Calculated properties

r²SCAN+rVV10 gives Cs2NbBr6 (I4/mmm) a density of 4.54 g/cm3, a decomposition energy (negative if stable) of -51 meV/atom and a cohesive energy of 3.51 eV per atom. G0W0 with spin-orbit coupling predicts that scheelite LuNbO$_4$ (I4$_1$/a, No. 88) has a calculated electronic band gap of 5.74 eV. r²SCAN+D3 gives Ca(OH)Cl·5H$_2$O (C2, No. 5) a heat of formation of -1.32 eV per atom. r2SCAN predicts that Cs2InAlF6 (Fm-3m) has a heat of formation of -3.16 eV per atom. r²SCAN+rVV10 gives CrO$_3$ (Ama2, No. 40) a heat of formation of -1.66 eV per atom. As measured, CrO3 (Ama2) has a formation enthalpy of -590.4 kJ/mol. G₀W₀@r²SCAN, before the exciton gives Ba₂AsBr (R3̄m) a calculated G₀W₀ quasiparticle gap (excitonic effects neglected) of 2.27 eV. r2SCAN predicts that Hf$_2$Mn$_3$Si (P6$_3$/mmc, No. 194) has a magnetic moment of 0.24 μ_B/atom. r2SCAN predicts that CdVO$_3$ (Pnma, No. 62) has a shear modulus of 34 GPa and a tensile modulus of 92 GPa. r²SCAN+U predicts that Hg$_2$MnF$_6$ (P4$_2$/mnm, No. 136) has a density of 6.83 g/cm3 and a decomposition energy (negative if stable) of 47 meV/atom. PBE predicts that KWF$_7$ (R3m, No. 160) has a density of 2.38 g/cm3, a decomposition energy (negative if stable) of -33 meV/atom and a cohesive energy of 4.69 eV per atom. HSE06 gives NaTaSe2 (P63/mmc) a calculated electronic band gap of 0.91 eV. PBE gives Rb$_2$CuF$_4$ (Cmce, No. 64) a cell volume per atom of 18.4 Å³ per atom. r²SCAN+rVV10 predicts that ordered CuGa$_{0.5}$Al$_{0.5}$Te$_2$ (I$\bar{4}$, No. 82) has a cell volume per atom of 27.0 Å³ per atom. r²SCAN+rVV10 predicts that LiFeBr4 (P21/c) has a heat of formation of -1.03 eV per atom. the RPA on the volume (on PBEsol's orbitals) predicts that defect chalcopyrite CdIn2Te4 (I-4) has an equilibrium volume V$_0$ within the random phase approximation (RPA) of 35.02 Å³ per atom. In the lab, CdIn2Te4 (I-4) shows a volume of 34.10 Å³/atom (diffraction). PBE against the same mixture predicts that NbNTe (P4/nmm, No. 129) (compare: mixture) has an energy above the competing phase assemblage with the Perdew-Burke-Ernzerhof functional of 195 meV/atom.